{"formula": "ZnCdMgTe₃", "sg": "P6₃mc, no. 186", "xc": "PBEsol", "harmonic average of the effective mass of holes over crystal directions [m₀]": 0.261, "Hill shear modulus [GPa]": 14.63, "Hill-averaged Young's modulus [GPa]": 39.25, "elastic tensor component C11 [GPa]": 61.46, "elastic tensor component C12 [GPa]": 32.60}
{"formula": "Zn₂CaP₂", "sg": "P3̄m1, no. 164", "xc": "PBEsol", "density [g/cm³]": 4.167, "average nearest-neighbor distance ⟨dNN⟩ [Å]": 2.507, "cell length a [Å]": 3.988, "lattice parameter c [Å]": 6.734, "⟨dNN⟩ (Ca site, 6-fold coordination) [Å]": 2.899, "experimental value": "a = 4.038, c = 6.836 Å (trigonal P-3m1 Zintl phase, powder X-ray diffraction refinement)"}